Calculated properties

[LDA] CuAlTe2 [#156], under biaxial strain of -0.5% in the (0001) plane (remark: without LO-TO splitting): ω_max(Γ) = 362 1/cm
[SevenNet-l3i5 (machine-learned potential)] B32 LiGa (remark: without LO-TO splitting): ω_max(Γ) = 336 1/cm
[MACE-MPA-0+D3(BJ) (machine-learned potential)] cristobalite-type BPO4 [I-4] (remark: without LO-TO splitting): ω_max(Γ) = 1082 1/cm
[r²SCAN] Th2Zn [#140] (remark: without LO-TO splitting): ω_max(Γ) = 155 1/cm
[PET-OMat-S (machine-learned potential)] V2N [#164] (remark: without LO-TO splitting): ω_max(Γ) = 611 1/cm
[r²SCAN] TaNiSi [#216] (remark: without LO-TO splitting): ω_max(Γ) = 306 1/cm
[GGA-PBEsol] YScSi2O7 [C2], +2% uniaxial strain along [100], other dimensions held (remark: without LO-TO splitting): ω_max(Γ) = 1017 1/cm
[GGA-PBEsol] ordered In0.5Ga0.5P0.5Sb0.5 [#156], at 3 gigapascals (remark: without LO-TO splitting): ω_max(Γ) = 349 1/cm
[MACE-MPA-0+D3(BJ) (machine-learned potential)] tetragonal PbTiO3 [P4mm] (remark: without LO-TO splitting): ω_max(Γ) = 713 1/cm; vs experiment: highest zone-centre phonon 794 cm⁻¹ (tetragonal, single crystal, A1(LO3) mode, Raman)
[revPBE] Cu2ScAlO4 [#164] (remark: without LO-TO splitting): ω_max(Γ) = 723 1/cm
[GGA-PBEsol] InScO3 [#194], with the lattice vectors of InGaO3 (remark: without LO-TO splitting): ω_max(Γ) = 738 1/cm
[PET-OMat-S (machine-learned potential)] Ga [#64], at 2 gigapascals (remark: without LO-TO splitting): ω_max(Γ) = 238 1/cm; vs experiment: Ga (Cmce) at ambient pressure: highest zone-centre phonon 246 cm⁻¹ (Raman scattering)